Mg2Zn3O5 (space group Imm2), ε_[100] = -3%, uniaxial by DFT (PBEsol) => atomic volume 11.7 Å³/atom
K2BaSnO4 (space group C2/m) by DFT (PBEsol) => atomic volume 17.1 Å³/atom
Hf2Zr2S3Se5 (space group P3m1), (0001)-plane biaxial strain: +3% by DFT (LDA) => atomic volume 23.8 Å³/atom
GaAlP2 (space group R3m), at 3 GPa by MACE-MPA-0 (machine-learned potential) => atomic volume 20.2 Å³/atom
DyYNi4Si4 (space group P4/mmm) by DFT (PBE) => atomic volume 14.9 Å³/atom
BaPd2Sb2 (space group P4/mmm) by DFT (PBEsol) => atomic volume 24.7 Å³/atom
AgPbF6 (space group P-1) by DFT (LDA) (remark: doubtful: it relaxed to a cell whose proportions differ from the given one's by over 8%) => atomic volume 13.8 Å³/atom
WTiO4 (space group Pnc2), -1.6% uniaxial strain along [100] by DFT (PBE) => atomic volume 10.9 Å³/atom
InGa3TeSe3 (space group P3m1), pressure: 3 GPa by MACE-MPA-0+D3(BJ) (machine-learned potential) => atomic volume 24.8 Å³/atom
CGSe (CuGaSe2) (space group P4/mmm), ε_[001] = -1.5%, uniaxial by DFT (PBEsol) => atomic volume 17.6 Å³/atom [experiment: unstrained CuGaSe2 (I-42d): volume 21.76 Å³/atom (293 K, diffraction)]
CaPbNb2O6 (space group P4/mmm) by DFT (PBEsol) => atomic volume 12.9 Å³/atom
TaIrCo2 (space group P4/mmm) by revPBE => atomic volume 13.3 Å³/atom
Cu2BiS3 (space group P21/c), +0.75% uniaxial strain along [100] by DFT (PBEsol) => atomic volume 21.0 Å³/atom
Pd6AlBBi (space group P-6), ε_[0001] = -3.6%, uniaxial by DFT (PBEsol) => atomic volume 14.6 Å³/atom
Ga3Al2N5 (space group R3m) by PET-OMat-S (machine-learned potential) => atomic volume 11.3 Å³/atom
HfReS2Te2 (space group Imm2), (001)-plane biaxial strain: -2% by DFT (PBE) => atomic volume 24.5 Å³/atom
GaSb (space group P4/mmm) by DFT (PBEsol) => atomic volume 24.8 Å³/atom
CsKCl2 (space group R-3m) by DFT (PBEsol) => atomic volume 35.5 Å³/atom
Sn2Si4C3Ge3 (space group Cm), (010)-plane biaxial strain: +1.2% by DFT (PBEsol) => atomic volume 17.2 Å³/atom
rock-salt indium monoarsenide by GFN1-xTB (tight binding) => atomic volume 19.5 Å³/atom [experiment: InAs (F-43m): volume 27.79 Å³/atom (diffraction)]
TiSiC2 (space group P6_3mc), pressure: 5 GPa by DFT (PBEsol) => atomic volume 11.2 Å³/atom
K2TaSbO6 (space group P4/mmm) by MACE-MPA-0 (machine-learned potential) => atomic volume 13.1 Å³/atom
InGa3As4 (space group P-4m2) by SCAN => atomic volume 24.0 Å³/atom
Ti2SiGe (space group P-6m2), (11-20)-plane biaxial strain: +2% by rSCAN => atomic volume 17.6 Å³/atom
HfTaNb2N4 (space group Pmm2), (001)-plane biaxial strain: -1% by PET-OMat-S (machine-learned potential) => atomic volume 10.9 Å³/atom
Sn6S5Se (space group Amm2), pressure: 2 GPa by optB88-vdW => atomic volume 24.7 Å³/atom
LaBaAlTiO6 (space group F-43m) by DFT (PBE) => atomic volume 12.0 Å³/atom
zinc-blende indium monoantimonide (space group F-43m), (001)-plane biaxial strain: -1.5% by PET-OMat-S (machine-learned potential) => atomic volume 36.1 Å³/atom [experiment: unstrained InSb (F-43m): volume 33.98 Å³/atom (diffraction)]
Cd4SSe2Te (space group Pm) by SCAN => atomic volume 29.2 Å³/atom
NbMo7 (space group C2/m) by DFT (r2SCAN) => atomic volume 16.0 Å³/atom
GdIr4C4 (space group P4_2/n) by PBE+U => atomic volume 12.8 Å³/atom
Sc5N4P (space group C2/m) by PET-OMAD-S (machine-learned potential) => atomic volume 12.5 Å³/atom